Calculated properties

* ZnMnCl2 (space group C2/m): WC magnetic moment 0.00 Bohr magnetons per atom
* NbAlSr2O6 (space group I4/m), +1.2% uniaxial strain along [110]: HSE calculated lowest direct bandgap 4.518 eV
* Ag3AuS2 (space group R32): GGA-PBEsol volume per atom 22.7 A^3/atom; vs measured: Ag3AuS2 (P4132): volume = 19.13 Å³/atom (diffraction)
* ordered Ga0.75Al0.25Sb0.5P0.5 (space group Cmm2): PET-OMAD-S (machine-learned potential) Debye characteristic temperature from elastic data 307.8 K